DFT results

When Bi2(OH)3F3 (P-6) is calculated with r2SCAN, the volume per atom is 11.6 Å3/atom.
When Na3SeF (Pm-3m) is calculated with HSE06+D3, the volume per atom is 16.8 Å3/atom.
We ran r2SCAN on tetragonal AlTcZr₂ (P4/mmm) and found that its volume per atom is 18.5 Å3/atom.
We ran r2SCAN on tetragonal AuCaLiK₂ (P4/nmm) and found that its volume per atom is 41.3 Å3/atom.
We ran r2SCAN on Mn2PtZn (I4/mmm) and found that its volume per atom is 14.7 Å3/atom.
We ran r2SCAN on rhombohedral Zr₃Ga₇N₁₀ (R3m) and found that its volume per atom is 11.7 Å3/atom.
We ran r2SCAN on spinel In₂HgS₄ and found that its volume per atom is 23.4 Å3/atom. Experimentally, it has a volume of 22.57 Å³/atom (diffraction).
When hexagonal RuZrSb (P-62m) (nonmagnetic calculation) is calculated with r2SCAN, the volume per atom is 19.1 Å3/atom.